Calculated properties

Task: estimate the hybrid DFT (HSE06) result for a neutral Ga vacancy in Ba2GaBi5 (I4mm) (32-atom cell).
Answer: density of states N(E) averaged over approximately E<sub>F</sub> ± 0.4 eV 0.457 states/eV per atom

Q: What does PET-OMat-S (machine-learned potential) give for a (0001) slab of Co (P6/mmm, no. 191) (11.2 Å thick film)?
A: The specific surface energy is 2.69 J/m².
Measurements on Co (Fm-3m) find a mean surface energy of 2.282 J/m² (high temperature, near melting point).

Q: What does mBEEF give for neutral antisite lithium on the bismuth sublattice (Li<sub>Bi</sub>) in LiSn<sub>2</sub>BiSe<sub>4</sub> (P2/m, no. 10) (32-atom supercell, referenced to the pure elements) (remark: doubtful: it includes the strain energy of another functional's geometry)?
A: The formation energy E<sub>f</sub> is -1.38 eV.

Task: estimate the hybrid DFT (HSE06) result for a lanthanum substitutional on yttrium (La<sub>Y</sub>) in Y<sub>2</sub>CuAs<sub>2</sub> (P6<sub>3</sub>/mmc, no. 194) (1/12 substitution).
Answer: substitutional energy 0.04 eV

Q: What does DFT (r2SCAN) give for lisiguangite (CuPtBiS<sub>3</sub>)?
A: The cell parameter a is 4.954 angstrom, the b-axis length is 7.752 angstrom and the c is 12.64 angstrom.
Measurements on CuPtBiS3 (P212121) find a = 4.925, b = 7.715, c = 12.838 Å (diffraction, on the paper's own axes).

Task: estimate the DFT (PBEsol) result for Ag substituting for Pd in WIr2Pd (P-6m2) (under +0.75% of biaxial strain in the (0001) plane, 1 in 9).
Answer: cell parameter a 2.775 angstrom, c 8.864 angstrom, mean dopant-site bond length (CN = 12) 2.803 angstrom and relative change in volume per atom 0.201 %

Task: estimate the DFT (r2SCAN) result for La<sub>3</sub>PdZn (C2/m, no. 12).
Answer: volume 27.4 A^3/atom

Task: estimate the hybrid DFT (HSE06) result for TaMoWAl (I4/mmm, no. 139).
Answer: density of states N(E) averaged over approximately E<sub>F</sub> ± 0.4 eV 0.620 states/eV per atom, maximum zone-centre vibrational frequency of the computational cell 325.9 cm-1 and alloy formation enthalpy from the P4/mmm parent compounds Ta<sub>2</sub>WAl and Mo<sub>2</sub>WAl 62.47 meV per atom

Task: estimate the AM05 result for a silver substitutional on platinum (Ag<sub>Pt</sub>) in Pt<sub>2</sub>Sn<sub>3</sub> (P6<sub>3</sub>/mmc, no. 194) (8.33% Ag doping).
Answer: density of states N(E) averaged over approximately E<sub>F</sub> ± 0.4 eV 0.320 states/eV per atom

Q: What does BEEF-vdW give for a neutral B vacancy (site 2 of 2) in NpB6 (P4/mmm) (28-atom cell, B-rich) (remark: doubtful: it includes the strain energy of another functional's geometry)?
A: The formation energy E<sub>f</sub> is 2.21 eV.

Task: estimate the r²SCAN+D3(BJ) result for ZnRe<sub>2</sub>O<sub>8</sub> (P-3m1, no. 164) (remark: doubtful).
Answer: directionally averaged hole effective mass (harmonic mean) 2.406 mₑ

Task: estimate the DFT (PBEsol) result for ZrTi<sub>3</sub>Si<sub>4</sub>O<sub>16</sub> (C2, no. 5) (remark: doubtful: it relaxed to a cell whose proportions differ from the given one's by over 8%).
Answer: directionally averaged hole effective mass (harmonic mean) 1.454 mₑ and alloy formation enthalpy from the I41/a parent compounds ZrSiO<sub>4</sub> and TiSiO<sub>4</sub> 12.53 meV per atom